Computed values

With PBEsol, we obtain for Rh2Cu [I4/mmm] a calculated band gap of 0.00 eV.
Calculations on BaMgSbH [P3m1] with PET-OMat-S (machine-learned potential) yield a shear modulus (Hill average) of 23.92 GPa, a Young's modulus (Hill average) of 57.56 GPa, an elastic constant C11 of 81.52 GPa, an elastic constant C12 of 27.43 GPa, an elastic constant C13 of 17.05 GPa and an elastic constant C33 of 34.66 GPa.
Calculations on IrPtNi2Ge2 [P4mm] with r2SCAN yield a density of 13.50 g/cm³, a mean distance to the nearest neighbour of 2.390 Å, a lattice constant a of 3.606 Å, a lattice constant c of 6.149 Å and a mean distance from the Ir site to its 13 nearest neighbours of 2.822 Å.
Calculations on Ta5NbSi4 [P4/m] with optB88-vdW yield a volume of 15.9 Å³ per atom.
With BEEF-vdW, we obtain for VTe2 [P-3m1] (remark: doubtful: it relaxed to a cell whose proportions differ from the given one's by over 8%) a magnetic moment of 0.41 μB per atom.
Calculations on CaB2HfO6 [R-3c] (-1.2% isotropic strain within the (0001) plane) with r2SCAN+SOC yield a volume of 11.2 Å³ per atom.
With r2SCAN+rVV10, we obtain for ZrTaSnS6 [P3m1] (3 GPa) a density of states within about 0.2 eV of the Fermi level of 0.269 states/eV per atom.
Calculations on In5P4Sb [Imm2] (-2.4% biaxial strain in the (100) plane) with PBEsol yield a lowest optical phonon at the zone centre (negative if imaginary) of 36.31 cm⁻¹.
With HISS+SOC, we obtain for HfTiPd [P4/nmm] a calculated band gap of 0.00 eV.
Calculations on MgPd2Cu [Fm-3m] with PBEsol (remark: without LO-TO splitting) yield a highest zone-center phonon of 295 cm⁻¹.
As measured, Cu2Se (F-43m) has a volume of 16.60 Å³/atom (diffraction). With r2SCAN, we obtain for Cu2Se [P43212] a volume of 16.3 Å³ per atom.
With r2SCAN, we obtain for Y4Ru3Pd [P4/mmm] a resistivity from phonons at 300 K (in the basal plane) of 7.500 μΩ cm, a resistivity from phonons at 300 K (along c) of 6.890 μΩ cm, an electron-phonon coupling constant λ of 0.174 and an electrons' mean free path at 300 K of 18.46 nm.
With TASK, we obtain for Pb3CdS2Se2 [R-3m] a hole mass (harmonic mean over directions) of 0.328 m_e.
Calculations on Ca2SnO4 [Pbam] with PET-MAD-S 1.6 (machine-learned potential) yield a lowest optical phonon at the zone centre (negative if imaginary) of 105.9 cm⁻¹.
Calculations on Zr2SiGeO8 [I-4m2] (+1% biaxial strain in the (110) plane) with r2SCAN yield a volume of 11.5 Å³ per atom.
With LDA, we obtain for PN2Cl5 [P1] (remark: doubtful: it includes the strain energy of another functional's geometry) a formation energy of -0.61 eV per atom.
Calculations on ordered Cu5Sn0.5Ge0.5 [C2/m] (3 GPa) with PBEsol yield a density of states within about 0.4 eV of the Fermi level of 0.288 states/eV per atom.
Calculations on Ag4HF3 [Pm-3m] with AM05 yield a volume of 14.0 Å³ per atom.
Calculations on AlB2N3 [P6_3mc] with LDA yield a calculated smallest direct gap of 5.116 eV.
With HSEsol, we obtain for SrSnTe2 [R-3m] a volume of 34.1 Å³ per atom.
Calculations on InSbSSe2 [P3m1] (shear strain of +3% between the [11-20] and [1-100] directions) with r2SCAN+D3(BJ) yield a lowest optical phonon at the zone centre (negative if imaginary) of 36.45 cm⁻¹.
In the lab, N2 (Pa-3) shows an optical gap of 8.5 eV (film, 6 K, VUV absorption). Calculations on N [P4_2/mnm] (2 GPa) with HSE06+D3 yield a calculated band gap of 8.38 eV.
With PBEsol, we obtain for BeHg2ZnS4 [P3m1] a volume of 20.7 Å³ per atom.
Calculations on BeSiB [F-43m] (keeping the BeAlB lattice) with r2SCAN yield a density of states within about 0.2 eV of the Fermi level of 0.340 states/eV per atom, a mean Fermi velocity of 10.33 10⁵ m/s, a Drude plasma energy (mean over directions) of 10.05 eV and a resistivity times mean free path, ρλ (mean over directions) of 5.405 10⁻¹⁶ Ω m².
With PET-MAD-S 1.6 (machine-learned potential), we obtain for NH4Cl [P-43m] a volume of 9.5 Å³ per atom.
Calculations on ordered Na0.5Li0.5TaS2 [P-3m1] with SCAN (remark: doubtful: it includes the strain energy of another functional's geometry) yield a formation energy of -1.40 eV per atom.
Calculations on BeZn3S2Se2 [Cmm2] (-0.5% biaxial strain in the (001) plane) with r2SCAN yield an energy relative to the unstrained cell of 0.319 meV/atom and a mean in-plane stress, positive in tension of -0.524 GPa.
With HSE06, we obtain for TaMn4Rh [F-43m] a density of states within about 0.2 eV of the Fermi level of 0.526 states/eV per atom.
With HSE06, we obtain for LaCoIn5 [P4/mmm] a lowest optical phonon at the zone centre (negative if imaginary) of 63.61 cm⁻¹.
With TASK, we obtain for Fe3Ni4Ge [P4/mmm] (at 8 GPa) a density of states within about 0.2 eV of the Fermi level of 0.652 states/eV per atom, a spin polarisation near the Fermi level of -56.56 % and a largest spin moment on one atom of 3.062 μB.
Calculations on TaPt2 [Immm] (at 3 GPa) with PBEsol yield a density of states within about 0.2 eV of the Fermi level of 0.498 states/eV per atom and a mean Fermi velocity of 6.321 10⁵ m/s.
Calculations on Ta4Re [R-3m] with AM05 yield a calculated band gap of 0.00 eV.